Compound, Symmetry, Case, Theory, Remark, Result, experimental value
ordered MoS1.75Te0.25, R3m, -, r2SCAN meta-GGA, -, lowest optical phonon at the zone centre (negative if imaginary) 45.07 cm⁻¹, -
beta-PbO2, P42/mnm, +1.5% uniaxial strain along [100], B3LYP, -, "energy relative to the unstrained cell -0.055 meV/atom; uniaxial stress, positive in tension 0.598 GPa", -
RbScO2, P63/mmc, at 1.5 GPa, HSE06 hybrid DFT, -, calculated band gap 5.1 eV, -
ZrHfSbN, P-6m2, -, r2SCAN meta-GGA, -, energy of formation -1.2 eV per atom, -
Al5P2AsSb2, R3m, -, r2SCAN meta-GGA, -, hole mass (harmonic mean over directions) 0.296 m_e, -
SnHfSSe3, Cm, -, GW (G₀W₀@r2SCAN), -, calculated band gap 1.5 eV, -
Tl2BaSn2Te4, C2/m, "+3% uniaxial strain along [010], other dimensions held", DFT-LDA, -, calculated smallest direct gap 0.768 eV, -
Al3CuTi2, R-3m, +0.75% equibiaxial strain in (11-20), DFT (PBEsol), -, lowest optical phonon at the zone centre (negative if imaginary) 111.5 cm⁻¹, -
V3ScO4Cl4, Fmm2, -, DFT-LDA, doubtful: it includes the strain energy of another functional's geometry, energy of formation -2.3 eV per atom, -
ordered Hf0.5Ti0.5Ru, Fm-3m, +2.4% equibiaxial strain in (001), SevenNet-0 (machine-learned potential), without LO-TO splitting, top optical phonon 172 cm⁻¹, -
BBr3, P63/m, -, DD-PBE0, -, calculated smallest direct gap 7.298 eV, -
MoNbCN, P21/m, -, r2SCAN meta-GGA, -, energy of formation -0.5 eV per atom, -
Al2In2SbAs3, P-4m2, -1.5% uniaxial deformation along [001], DFT (PBEsol), -, lowest optical phonon at the zone centre (negative if imaginary) 34.37 cm⁻¹, -
Ca2SrSe3, P-3m1, -, DFT (PBEsol), -, mean electron mass 0.37 electron masses, -
BaLaSn2O6, Fm-3m, -, r2SCAN meta-GGA, -, density 6.966 g/cm³; mean distance to the nearest neighbour 2.259 Å; lattice constant a 8.346 Å; mean distance from the Sn site to its 6 nearest neighbours 2.086 Å, -
LaLuTa2O8, C2, -, r2SCAN+rVV10, -, volume 13 Å³ per atom, -
ordered Ga0.625Al0.375Sb, R3m, -, HSE06 hybrid DFT, -, calculated band gap 1.0 eV, -
Sn2CaTe3, P-3m1, -, TM, -, calculated band gap 0.6 eV, -
CuPtSc, Cmcm, -, PET-OMat-S (machine-learned potential), -, volume 17 Å³ per atom, -
Zn5S3SeTe, R3m, -, Stillinger-Weber (force field), -, volume 22 Å³ per atom, -
NiRuMo2, Pmmm, -, TM, -, energy of formation 0.0 eV per atom, -
AlScBi2O6, R3, "(0001) biaxial strain, ε_∥ = +1.5%, ε_⊥ = 0", r2SCAN meta-GGA, -, lowest optical phonon at the zone centre (negative if imaginary) 67.64 cm⁻¹; mean electronic relative permittivity 5.363; long-wavelength refractive index (mean over directions) 2.316; birefringence (extraordinary less ordinary index) -0.069, -
AlRuGa, Cmcm, on the lattice of MgRuGa, DFT (PBEsol), -, "Drude plasma energy (mean over directions) 1.857 eV; resistivity times mean free path, ρλ (mean over directions) 58.26 10⁻¹⁶ Ω m²", -
Mg2Cd4S5Se, Pmm2, -, MACE-MPA-0 (machine-learned potential), -, shear modulus (Hill average) 32.82 GPa; Young's modulus (Hill average) 85.07 GPa; Poisson's ratio (Hill average) 0.296; longitudinal speed of sound in a polycrystal 4.762 km/s; transverse speed of sound in a polycrystal 2.563 km/s; elastic Debye temperature 311.6 K, -
AlCr2B2 MAB phase, -, -, DFT (PBEsol), -, density of states within about 0.4 eV of the Fermi level 0.557 states/eV per atom, -
In3Nb, I4/mmm, -, PET-OMat-S (machine-learned potential), -, bulk modulus 88 GPa, -
InSnAu2Sb, P3m1, -, rVV10, -, volume 26 Å³ per atom, -
InPdLi2, F-43m, -, HISS, -, calculated band gap 0.0 eV, -
ZnCuIrSr, R3m, "ε = -1.5% along [1-100], all other strain components zero", DFT (PBEsol), -, "density of states within about 0.2 eV of the Fermi level 0.445 states/eV per atom; mean Fermi velocity 4.741 10⁵ m/s; energy relative to the unstrained cell 2.560 meV/atom; uniaxial stress, positive in tension -2.706 GPa", -
MoTiS3Se, P3m1, +1.5% uniaxial deformation along [11-20], r2SCAN+rVV10, -, density of states within about 0.2 eV of the Fermi level 0.358 states/eV per atom, -
Sn2Pb3Se2Te3, R3m, -, DFT (PBEsol), -, bulk modulus 49 GPa, -
ZnSrO2, Pnma, at a pressure of 8 GPa, DFT (PBEsol), -, calculated band gap 2.2 eV, "ZnSrO2 (Pnma): band gap = 3.95 eV (nanostructure, optical absorption edge)"